Simulation summary

With HSE06, we obtain for WNi6Zn [P4/mmm] (ε_biax = +2% in the (001) plane) (remark: without LO-TO splitting) a highest Γ-point phonon frequency of 279 cm^-1. Calculations on Ti3Mo3Ge2Si [P-62m] with SevenNet-0 (machine-learned potential) yield an elastic stiffness coefficient c44 of 47.44 GPa, a Poisson's ratio (Voigt–Reuss–Hill average) of 0.376, a polycrystalline longitudinal sound velocity of 5.425 km s⁻¹, a polycrystalline transverse sound velocity of 2.417 km s⁻¹ and a Debye temperature derived from elastic moduli of 324.9 K. Calculations on In2Al5As4Bi3 [R3m] (with the lattice vectors of In2Al5As4Sb3) with SCAN+rVV10 yield a density of electronic states g(E) within roughly 0.4 eV on either side of the Fermi level of 0.083 states/eV per atom. Calculations on Mg2BeSe3 [Cc] (with the lattice vectors of Mg2BeS3) with HSE06 yield a lowest optical-branch frequency at the BZ center (negative for an imaginary mode) of 49.61 cm^-1. With RS-DDH, we obtain for Al4TiO8 [C2/m] a theoretical minimum direct band gap of 5.290 eV. Calculations on AuAl3P4 [P3m1] with PET-OMat-S (machine-learned potential) yield a Voigt–Reuss–Hill shear modulus of 30.32 GPa, a Hill-averaged Young's modulus of 80.85 GPa, an elastic stiffness coefficient c11 of 129.2 GPa, an elastic stiffness coefficient c12 of 62.29 GPa, an elastic stiffness coefficient c13 of 47.63 GPa and an elastic stiffness coefficient c33 of 154.1 GPa. Calculations on BaYB2O6 [R-3] with rMS-RPBEl (remark: doubtful: the average over energy may be far from the value at the Fermi level itself, and can even change the other way) yield a density of electronic states g(E) within roughly 0.2 eV on either side of the Fermi level of 0.891 states/eV per atom. With AM05, we obtain for PbMg2SeTe2 [Cm] (remark: doubtful: it includes the strain energy of another functional's geometry) a heat of formation of -0.68 eV atom⁻¹. With r2SCAN, we obtain for V5Mg [Cmmm] a calculated density of 5.418 g/cc, an average distance from each atom to its closest neighbor of 2.472 Å, a unit cell dimension a of 4.536 Å, a lattice parameter b of 12.40 Å, a c-axis length of 3.041 Å and a ⟨dNN⟩ (Mg site, 14-fold coordination) of 2.878 Å. Calculations on Mg4Se3O [Pm-3m] with r2SCAN yield a mean atomic volume of 18.0 Å3/atom. Calculations on GaAlAs2 [Pmm2] with r2SCAN (remark: without LO-TO splitting) yield a highest Γ-point phonon frequency of 378 cm^-1. Calculations on Ba2CuAg3O4 [C2/m] with r2SCAN yield a heat of formation of -1.34 eV atom⁻¹. Calculations on W2Re2TeSSe6 [Pm] with rVV10 yield a mean atomic volume of 21.6 Å3/atom. Calculations on BZO [I4/mcm] with rigid-ion Morse (force field) (remark: doubtful) yield a mean atomic volume of 14.8 Å3/atom. Experimentally, BaZrO3 (Pm-3m) has a volume of 14.73 Å³/atom (diffraction). With HSE06, we obtain for Y2LuAlS6 [R3] a theoretical minimum direct band gap of 3.463 eV. Calculations on PdIrGe [P4/nmm] with MS-PBEl yield a heat of formation of -0.27 eV atom⁻¹.